First-principles data

When Se (space group No. 20) (-3% uniaxial strain along [010]) is calculated with r2SCAN+D3(BJ) (remark: doubtful: it relaxed to a cell whose proportions differ from the given one's by over 8%), the effective mass of electrons is 0.59 m₀.
We ran DFT (PBEsol) on YRu3AlSn (space group No. 194) (+3.6% biaxial strain in the (0001) plane) and found that its electronic density of states near the Fermi level (within about 0.4 eV) is 1.121 states/eV per atom, its ΔE vs. the undeformed cell is 33.18 meV per atom and its half-trace of the in-plane stress tensor (compression negative) is 7.902 GPa.
We ran MS-B86bl on URuB4 (space group No. 65) (+1% uniaxial strain along [001]) and found that its electronic density of states near the Fermi level (within about 0.4 eV) is 0.913 states/eV per atom, its ΔE vs. the undeformed cell is 1.158 meV per atom and its uniaxial stress (tension positive) is 3.615 GPa.
We ran hybrid DFT (HSE06) on CdZn2S3 (space group No. 156) and found that its calculated smallest valence-to-conduction band gap at the same k-point is 2.384 eV.
When Fe2Pt (space group No. 227) (spins parallel) is calculated with DFT (PBEsol), the electronic density of states near the Fermi level (within about 0.2 eV) is 0.795 states/eV per atom and the largest local spin magnetic moment μ_spin is 2.306 μ_B.
When V3Re4 (space group No. 148) is calculated with DFT (PBEsol), the E_f is -0.28 eV/atom.
We ran BEEF-vdW on WMo2SiN2 (space group No. 99) and found that its E_f is -0.06 eV/atom.
We ran DFT (PBEsol) on MoCo4Ga3 (space group No. 123) and found that its average volume per atom is 11.7 Å3/atom.
We ran DFT (r2SCAN) on NiAu8 (space group I4/mmm) (+1% uniaxial strain along [100]) and found that its average volume per atom is 16.8 Å3/atom.
We ran DFT (PBEsol) on SrCa2Te3 (space group C2/m) (C2/m order) and found that its average volume per atom is 32.9 Å3/atom.
When Sr2IrCoSi2 (space group No. 115) is calculated with DFT (PBEsol), the unit-cell edge length a is 3.976 Å, the unit cell dimension c is 8.634 Å, the ρ_calc is 5.870 g/cm^3 and the ⟨dNN⟩ is 2.608 Å.
We ran hybrid DFT (HSE06) on ordered InGaSn0.5Ge0.5Te3 (space group No. 38) and found that its calculated energy band gap is 0.00 eV.
We ran DFT (PBEsol) on Ag2Au6GeSb (space group No. 5) and found that its ⟨d⟩ from the Ge site to its 12 NNs is 2.913 Å.
We ran r2SCAN0 on cubic double perovskite Ba2ZnUO6 and found that its calculated smallest valence-to-conduction band gap at the same k-point is 4.667 eV.
When Co9Cu5 (space group No. 38) (+3.6% biaxial strain in the (001) plane) is calculated with SevenNet-0 (machine-learned potential), the average volume per atom is 11.5 Å3/atom.
When ordered Zn0.6Hg0.4S0.8Se0.2 (space group No. 119) is calculated with DFT-LDA, the calculated smallest valence-to-conduction band gap at the same k-point is 0.611 eV.
We ran revTPSS on Cr3Fe5 (space group No. 65) (remark: doubtful) and found that its net spin moment is 0.58 μB per atom.
We ran hybrid DFT (HSE06) on CaPbTl2Se2Br2 (space group No. 160) (+3.6% shear strain between [0001] and [11-20]) and found that its calculated smallest valence-to-conduction band gap at the same k-point is 1.906 eV.
When PtAu5 (space group No. 12) is calculated with PET-OMat-S (machine-learned potential), the E_f is 0.00 eV/atom.
We ran hybrid DFT (HSE06) on orthorhombic CaTiO3 (space group No. 62) and found that its calculated energy band gap is 3.89 eV. As measured, CaTiO3 (Pnma) has a band gap of 3.4 eV (single crystal).
We ran r2SCAN+D3(BJ) on ε-TeI4 (+1.5% uniaxial strain along [001]) and found that its unit-cell edge length a is 16.93 Å, its unit cell dimension c is 12.03 Å, its ρ_calc is 4.899 g/cm^3, its ⟨dNN⟩ is 2.870 Å, its shortest Te nearest-neighbour distance is 2.774 Å and its largest Te–ligand distance in the first coordination shell is 2.787 Å. Experimentally, unstrained TeI4 (tetragonal, I41/amd) has a = 16.12, c = 11.2 Å (X-ray diffraction) and a density of 5.7 g/cm³.
When In4BAs3Sb2 (space group No. 160) (+1.5% biaxial strain in the (11-20) plane) is calculated with PBEsol+D3, the calculated energy band gap is 0.00 eV.
We ran DFT (r2SCAN) on BaNiO2 (space group P3121) (on the lattice of BaZnO2) and found that its net spin moment is 0.50 μB per atom.
We ran DFT (r2SCAN) on Sc2GeO5 (space group C2/c) and found that its softest optical mode frequency at q = 0 (negative if unstable) is 98.82 cm^-1, its ⟨ε∞⟩ is 3.671 and its static refractive index n(0) averaged over directions is 1.916.
We ran mBEEF on HfSn2ZrSe8 (space group P3m1) (remark: doubtful: it includes the strain energy of another functional's geometry) and found that its E_f is -0.86 eV/atom.
When C10H10Cl4N2Pt (space group No. 12) (at 6 GPa) is calculated with rVV10, the average volume per atom is 9.8 Å3/atom. Experiment gives C10H10Cl4N2Pt (C2/m) at ambient pressure a volume of 11.74 Å³/atom (173 K, diffraction).
We ran DFT-LDA on corundum-type Mg4Ta2O9 (space group P-3c1) (P-3c1 order with 67% unlike pairs) and found that its calculated smallest valence-to-conduction band gap at the same k-point is 3.908 eV.
We ran DFT (PBEsol) on Rh2CoPb (space group No. 139) (remark: without LO-TO splitting) and found that its highest-frequency Γ mode without LO–TO splitting is 208 cm^-1.
We ran mBEEF on In2Pd6B (space group No. 225) and found that its electronic density of states near the Fermi level (within about 0.2 eV) is 0.371 states/eV per atom.
When PdNiIn2Bi (space group P3m1) (+0.75% biaxial strain in the (10-10) plane) is calculated with DFT (r2SCAN) (remark: doubtful), the ΔE vs. the undeformed cell is 0.409 meV per atom.
We ran PET-OMat-S (machine-learned potential) on Ca2SnPbAsP (space group No. 99) (+1% biaxial strain in the (001) plane) and found that its average volume per atom is 28.4 Å3/atom.
When C13H10N4Te5 (space group No. 5) (-1.5% biaxial strain in the (010) plane) is calculated with rVV10, the harmonic average of the effective mass of holes over crystal directions is 1.216 m₀, the ΔE vs. the undeformed cell is 0.775 meV per atom and the half-trace of the in-plane stress tensor (compression negative) is -0.580 GPa.